Compound  Space group  System  measured  Theory  Result
MnRuPtGa  F-43m  -  -  PBE  lattice constant a 6.104 Å; density 12.29 g/cm³; mean distance to the nearest neighbour 2.643 Å
Si2CGe  P3m1  +1.6% isotropic strain within the (11-20) plane  -  PBE  lattice constant a 3.511 Å; lattice constant c 11.99 Å; density 3.705 g/cm³; mean distance to the nearest neighbour 2.078 Å; shortest distance from C to its first shell of neighbours 1.916 Å; longest distance from C to its first shell of neighbours 2.124 Å
InNaO  P4/mmm  +2.25% isotropic strain within the (110) plane  -  PBEsol  lattice constant a 3.364 Å; lattice constant c 4.545 Å; density 4.969 g/cm³; mean distance to the nearest neighbour 2.294 Å; shortest distance from Na to its first shell of neighbours 2.337 Å; longest distance from Na to its first shell of neighbours 2.420 Å
TaWCN  Pmm2  -1.5% uniaxial deformation along [001]  -  PBE  lattice constant a 2.876 Å; lattice constant b 2.969 Å; lattice constant c 5.022 Å; density 15.13 g/cm³; mean distance to the nearest neighbour 2.196 Å; shortest distance from Ta to its first shell of neighbours 2.230 Å
ScPO4  I-4  -  ScPO4 (tetragonal, I41/amd): density 3.7 g/cm³  PBE  lattice constant a 5.722 Å; lattice constant c 8.094 Å; density 1.754 g/cm³; mean distance to the nearest neighbour 1.614 Å; shortest distance from O to its first shell of neighbours 1.544 Å; longest distance from O to its first shell of neighbours 1.544 Å
Ga3NPAs  Cm  -0.5% isotropic strain within the (001) plane  -  PBEsol  lattice constant a 12.16 Å; lattice constant b 3.656 Å; lattice constant c 10.34 Å; density 5.237 g/cm³; mean distance to the nearest neighbour 2.110 Å; shortest distance from P to its first shell of neighbours 2.322 Å
MgHf2O5  Cmcm  under an applied pressure of 5 GPa  -  PBEsol  lattice constant a 3.903 Å; lattice constant b 10.17 Å; lattice constant c 10.23 Å; density 7.549 g/cm³; mean distance to the nearest neighbour 1.993 Å; shortest distance from O to its first shell of neighbours 1.954 Å
ordered In0.75Ga0.25Se  P3m1  -  -  PBE+D3(BJ)  lattice constant a 3.963 Å; lattice constant c 16.59 Å; density 5.372 g/cm³; mean distance to the nearest neighbour 2.616 Å
ordered Cd0.5Zn0.5Te  P3m1  -1% isotropic strain within the (0001) plane  -  r2SCAN  lattice constant a 4.415 Å; lattice constant c 7.440 Å; density 5.725 g/cm³; mean distance to the nearest neighbour 2.692 Å; shortest distance from Te to its first shell of neighbours 2.649 Å; longest distance from Te to its first shell of neighbours 2.822 Å
LiLaAg2  P4/mmm  -  -  PBEsol  lattice constant a 5.195 Å; lattice constant c 3.308 Å; density 6.724 g/cm³; mean distance to the nearest neighbour 3.080 Å; shortest distance from La to its first shell of neighbours 3.080 Å; longest distance from La to its first shell of neighbours 3.674 Å
hcp Ir  P6_3/mmc  -2% isotropic strain within the (0001) plane  unstrained Ir (fcc, Fm-3m): density 22.6 g/cm³ (298 K)  r2SCAN  lattice constant a 2.681 Å; lattice constant c 4.509 Å; density 22.75 g/cm³; mean distance to the nearest neighbour 2.681 Å; shortest distance from Ir to its first shell of neighbours 2.681 Å; longest distance from Ir to its first shell of neighbours 2.735 Å
Sn3Si7C2  P3m1  -  -  PBEsol  lattice constant a 3.915 Å; lattice constant c 18.93 Å; density 3.811 g/cm³; mean distance to the nearest neighbour 2.253 Å; shortest distance from Sn to its first shell of neighbours 2.130 Å; longest distance from Sn to its first shell of neighbours 2.589 Å
Li2TaNbO6  R-3  +1% isotropic strain within the (0001) plane  -  PBEsol  lattice constant a 5.213 Å; lattice constant c 13.63 Å; density 5.961 g/cm³; mean distance to the nearest neighbour 1.990 Å; shortest distance from Ta to its first shell of neighbours 1.986 Å; longest distance from Ta to its first shell of neighbours 1.986 Å
Sr2TiSnO6  P4/mmm  -  -  PBEsol  lattice constant a 5.619 Å; lattice constant c 3.989 Å; density 5.772 g/cm³; mean distance to the nearest neighbour 2.130 Å; shortest distance from Sn to its first shell of neighbours 1.995 Å; longest distance from Sn to its first shell of neighbours 2.033 Å
K2CoP2O7  P-42_1m  -  -  PBE+U  lattice constant a 8.047 Å; lattice constant c 5.711 Å
FeMn2O4  Imm2  -  -  PBE+U  lattice constant a 6.197 Å; lattice constant b 6.289 Å; lattice constant c 8.334 Å
HfZrO4  Pmmn  -0.8% biaxial strain in the (001) plane  -  LDA  lattice constant a 3.516 Å; lattice constant b 3.516 Å; lattice constant c 10.23 Å; density 8.764 g/cm³; mean distance to the nearest neighbour 2.055 Å; shortest distance from Hf to its first shell of neighbours 2.049 Å
FeAg3InAl5  P3m1  -  -  PBE  lattice constant a 4.349 Å; lattice constant c 10.80 Å
Magnéli phase V5O9  -  +0.8% isotropic strain within the (001) plane  V5O9 (P-1): a = 5.47 Å (four-circle X-ray diffraction, on the paper's own axes)  PBEsol  lattice constant a 5.482 Å; lattice constant b 7.032 Å; lattice constant c 8.259 Å; density 4.781 g/cm³; mean distance to the nearest neighbour 1.874 Å; shortest distance from V to its first shell of neighbours 1.797 Å
GeSi2  P3m1  +1% uniaxial deformation along [0001]  -  PBEsol  lattice constant a 3.886 Å; lattice constant c 9.622 Å; density 3.400 g/cm³; mean distance to the nearest neighbour 2.379 Å; shortest distance from Ge to its first shell of neighbours 2.390 Å; longest distance from Ge to its first shell of neighbours 2.418 Å
ordered Sn0.2Si0.8  R3m  +0.75% isotropic strain within the (0001) plane  -  PBEsol  lattice constant a 4.023 Å; lattice constant c 48.98 Å; density 3.354 g/cm³; mean distance to the nearest neighbour 2.398 Å; shortest distance from Sn to its first shell of neighbours 2.521 Å; longest distance from Sn to its first shell of neighbours 2.593 Å
YScFe4  F-43m  -  -  PBEsol  lattice constant a 6.987 Å; density 6.955 g/cm³; mean distance to the nearest neighbour 2.606 Å; shortest distance from Fe to its first shell of neighbours 2.461 Å; longest distance from Fe to its first shell of neighbours 2.480 Å
CoCu  P3m1  -  -  PBE  lattice constant a 2.510 Å; lattice constant c 16.86 Å; density 8.840 g/cm³; mean distance to the nearest neighbour 2.490 Å; shortest distance from Cu to its first shell of neighbours 2.510 Å; longest distance from Cu to its first shell of neighbours 2.591 Å
tetrataenite (NiFe)  -  -  a = 2.533, c = 3.582 Å (tetrataenite, X-ray diffraction); NiFe (tetrataenite, P4/mmm): density 8.275 g/cm³ (calculated from cell)  PBEsol  lattice constant a 2.467 Å; lattice constant c 3.534 Å; density 8.841 g/cm³; mean distance to the nearest neighbour 2.467 Å; shortest distance from Ni to its first shell of neighbours 2.467 Å; longest distance from Ni to its first shell of neighbours 2.483 Å